DFT results

At the OFR2 level, HfZr2NbN4 (Pmm2) shows a density of electronic states g(E) within roughly 0.2 eV on either side of the Fermi level of 0.371 states/eV per atom.

At the MACE-MPA-0 (machine-learned potential) level, Na2TiCrS4 (P2/m) (remark: without LO-TO splitting) shows a maximum zone-center phonon frequency (no LO-TO splitting) of 306 1/cm.

At the PET-OMat-S (machine-learned potential) level, ZrRhPdPt (Pmmm) shows an E_f of -0.88 eV atom⁻¹.

At the GGA-PBEsol level, SrPtP (P6_3/mmc) shows a (ρλ)_ab of 10.24 10⁻¹⁶ Ω m², a Poisson's ratio νH in the Hill approximation of 0.326, an isotropic aggregate VP of 4.225 km/s, a vt (polycrystal) of 2.148 km/s and a Debye temperature (elastic) of 257.9 K.

According to BEEF-vdW, TlAlNAs (R3m) has a volume per atom of 19.8 Å^3/atom.

According to r²SCAN, V4Pt (C2/m) has a lowest zone-center optical phonon frequency (negative if imaginary) of 104.7 1/cm.

At the LDA level, Sn2Sc2S5 (P-3m1) shows a lowest zone-center optical phonon frequency (negative if imaginary) of 48.50 1/cm.

According to r²SCAN, AlGa3Te6 (P1) has a hole conductivity effective mass (directional harmonic mean) of 0.665 m_0, a G_Hill of 16.83 GPa, a Young's modulus E in the Hill approximation of 41.45 GPa, a highest zone-center phonon frequency of the computed cell of 335.3 1/cm, an alloy formation enthalpy from the Imm2 parent compounds Al2Te3 and Ga2Te3 of 1.217 meV atom⁻¹ and a Poisson's ratio νH in the Hill approximation of 0.231.

At the HSE06 level, ZrNi5As (P4/mmm) shows a density of electronic states g(E) within roughly 0.2 eV on either side of the Fermi level of 0.340 states/eV per atom.

At the WC level, Ti2PtPdGa2 (P-6m2) (at 8 GPa) shows a density of electronic states g(E) within roughly 0.2 eV on either side of the Fermi level of 0.595 states/eV per atom.

At the HISS level, phi-AgIn2 (I4/mcm) (-3% (110) biaxial strain) shows a calculated Eg of 0.00 eV. In experiments on unstrained AgIn2 (C16, I4/mcm), the band gap is 0 eV (a metal, no gap).

According to rVV10, At2I (C2) has a density of 6.644 g/cc, a mean distance to the closest neighbouring atom of 3.081 Å, a lattice parameter along the a axis of 7.840 Å, a lattice constant b of 4.599 Å, a c lattice constant of 15.17 Å and a lattice angle β of the conventional cell of 91.57 degrees.

According to HISS, AlB2-type chromium diboride ([1-100]–[11-20] shear strain: +1.5%) has a lowest zone-center optical phonon frequency (negative if imaginary) of 447.0 1/cm.

According to GGA-PBEsol, Ti2W2Ru (I4/mmm) (remark: without LO-TO splitting) has a maximum zone-center phonon frequency (no LO-TO splitting) of 341 1/cm.

At the r²SCAN level, Sr3PbS4 (Pmmm) shows a lowest zone-center optical phonon frequency (negative if imaginary) of 15.19 1/cm, a mean electronic dielectric constant ε∞ of 5.652 and a n_avg (long-wavelength limit, mean over directions) of 2.377.

According to AM05, Fe2CoSi (F-43m) (constrained to the Fe2CoGe lattice) has a total magnetic moment per atom of 1.23 μ_B/atom. In experiments on unstrained Fe2CoSi (F-43m), the saturation moment per atom is 1.22 μB (polycrystal, 5 K, SQUID magnetometry at 5 T).

At the HSE06 level, GaGe2Sb (I-42d) shows a volume per atom of 26.2 Å^3/atom.

According to rMGGAC, Y3Ru2Pt (P4/mmm) (on the lattice of Y3Ru2Ni) has a calculated Eg of 0.00 eV.

According to GGA-PBEsol, Rb4HIBr2 (P2/m) (remark: doubtful) has an electron band mass of 1.04 m_0.

According to PET-OMat-S (machine-learned potential), RbScGeBr6 (P312) has an E_f of -1.53 eV atom⁻¹.

According to PET-OMat-S+D3(BJ) (machine-learned potential), InGa5N5As (P3m1) has a second-order elastic constant C44 of 54.38 GPa, a Poisson's ratio νH in the Hill approximation of 0.293, a Vickers hardness predicted by an empirical model of 9.435 GPa, an isotropic aggregate VP of 5.898 km/s, a vt (polycrystal) of 3.191 km/s and a Debye temperature (elastic) of 442.9 K.

At the r2SCAN+D3(BJ) level, Sn2TiSe6 (C2/m) shows a density of 5.525 g/cc, a mean distance to the closest neighbouring atom of 2.633 Å, a lattice parameter along the a axis of 16.58 Å, a lattice constant b of 3.736 Å, a c lattice constant of 7.584 Å and a lattice angle β of the conventional cell of 103.8 degrees.

At the LDA level, Ti5CrSe6 (P-31m) (remark: doubtful: it includes the strain energy of another functional's geometry) shows an E_f of -1.03 eV atom⁻¹.

According to r²SCAN, LaNi2Ga (R-3m) (constrained to the LaNi2Si lattice) has a ρ × λ parallel to the c axis of 15.22 10⁻¹⁶ Ω m².